Simulation summary

marcasite-type ruthenium diarsenide, pressure: 2 GPa by GGA-PBEsol → a-axis lattice constant 5.420 Å, unit-cell edge length b 6.156 Å, c-axis length 2.954 Å, mass density 8.454 g cm⁻³, mean nearest-neighbour (NN) spacing 2.428 Å, minimum first-shell coordination distance d_min of As 2.428 Å [experiment: RuAs2 (Pnnm): a = 5.41, b = 6.17 Å (on the paper's own axes); RuAs2 (loellingite, Pnnm) at ambient pressure: density = 8.364 g/cm³ (298 K)]
cassiterite (tin dioxide) by PET-OMAD-S (machine-learned potential) → Hill-averaged shear modulus GH 46.96 GPa, Hill-averaged Young's modulus 129.7 GPa, single-crystal elastic constant C11 186.7 GPa, single-crystal elastic constant C12 185.9 GPa, single-crystal elastic constant C13 136.5 GPa, single-crystal elastic constant C33 387.4 GPa [experiment: shear modulus = 98 GPa (polycrystal, 293 K), Young's modulus = 262 GPa (single crystal, Voigt-Reuss-Hill average of ultrasonic elastic constants), C11 = 261.7 GPa (single crystal), C12 = 177.2 GPa (single crystal), C13 = 155.5 GPa (cassiterite (rutile structure), 298 K), C33 = 449.6 GPa (cassiterite (rutile structure), 298 K)]
B1 magnesium selenide by r²SCAN → hole effective mass mh* harmonically averaged over directions 0.405 m0
NbIrCo2 (space group P4/mmm) by GGA-PBEsol → mass density 13.22 g cm⁻³, mean nearest-neighbour (NN) spacing 2.609 Å, a-axis lattice constant 3.716 Å, c-axis length 3.664 Å, average distance from the Nb site to its 12 nearest neighbors 2.615 Å